Simulation summary

r2SCAN predicts that spinel Y2CdS4 [Fd-3m] (-1.5% biaxial strain in the (001) plane) has a volume of 25 Å³/atom.

MACE-MPA-0 (machine-learned potential) gives rhombohedral ordered Mg0.5Cd0.5SnO3 [R3] a volume of 13 Å³/atom.

r2SCAN gives trigonal ordered In0.25Ga0.25Al0.5N [P3m1] a volume of 12 Å³/atom.

PET-OMat-S+D3(BJ) (machine-learned potential) gives trigonal ordered W0.5Mo0.5S1.5Te0.5 [P3m1] (+3% biaxial strain in the (0001) plane) a volume of 20 Å³/atom.

PBE predicts that Rb2PbSnI6 [P4/mmm] has a volume of 51 Å³/atom.

rev-vdW-DF2 predicts that trigonal ordered HfS0.5Se1.5 [P3m1] has a volume of 24 Å³/atom.

rigid-ion Morse (force field) predicts that cubic cuprous oxide (Cu2O) [Pn-3m] (-1.2% biaxial strain in the (001) plane) has a volume of 13 Å³/atom. Measurements on unstrained Cu2O (Pn-3m) find a volume of 12.96 Å³/atom (diffraction).

MACE-MPA-0 (machine-learned potential) gives Co4GeSi3 [R3] a volume of 11 Å³/atom.